RhCuAl$_{2}$ (Cmme) by PBEsol => mean density of states in a window of roughly ±0.4 eV centred on E$_{F}$ 0.116 states/eV per atom
YScIn$_{2}$N$_{4}$ (Cmmm), neutral interstitial O, 32 atoms per supercell, pure elements as reference by r²SCAN => ΔE$_{f}$ 0.22 eV
Sr$_{2}$ZnNSb (P2$_{1}$/m), neutral Sr-on-Zn antisite, 30 atoms per supercell, pure elements as reference by MACE-MPA-0 (machine-learned potential) => ΔE$_{f}$ 1.25 eV
PdCu (R$\bar{3}$m), neutral Cu vacancy, supercell of 32 atoms by HSE06 => mean density of states in a window of roughly ±0.4 eV centred on E$_{F}$ 0.321 states/eV per atom
TaTcIrAl (F-43m), (110) surface, 8.7 Å film by PBEsol => mean density of states in a window of roughly ±0.2 eV centred on E$_{F}$ 0.575 states/eV per atom
Zr$_{2}$InN MAX phase, Si substitutional on In, site fraction 1/8 by SG4 (remark: doubtful: it includes the strain energy of another functional's geometry) => ΔE$_{sub}$ 0.04 eV
β′-molybdenum trioxide, P substitutional on Mo (4-fold site), site fraction 1/8 by DD-r2SCANH (remark: doubtful) => theoretical width of the largest electronic gap close to E$_{F}$ 2.474 eV [experimental value: undoped MoO3 (orthorhombic alpha-MoO3, Pnma): band gap = 3.2 eV]
Y$_{3}$ZnGa$_{2}$ (P$\bar{3}$m1), neutral Y vacancy (next to 7 Ga and 1 Zn), supercell of 36 atoms by r2SCAN+rVV10 => mean density of states in a window of roughly ±0.4 eV centred on E$_{F}$ 0.555 states/eV per atom
Co$_{2}$Pt(110) slab (I4/mmm), film thickness 3.7 Å by BEEF-vdW (remark: doubtful: it includes the strain energy of another functional's geometry) => γ$_{surf}$ 2.13 J m⁻²
Ti₂Ni₂AlBi (I4̄2d, tetragonal), Ta_Ti center, substitution level 1/8 by HSE06 => theoretical width of the largest electronic gap close to E$_{F}$ 0.629 eV, theoretical energy separation between the highest filled and lowest empty states 0.000 eV
Pt$_{3}$Cu$_{2}$(10$\bar{1}$0) slab (P$\bar{3}$m1), film thickness 9.4 Å by LDA (remark: doubtful: it includes the strain energy of another functional's geometry) => γ$_{surf}$ 2.43 J m⁻²
PrCuSb$_{2}$(100) slab (P4/nmm), film thickness 6.5 Å by PBEsol => work function Φ 4.01 eV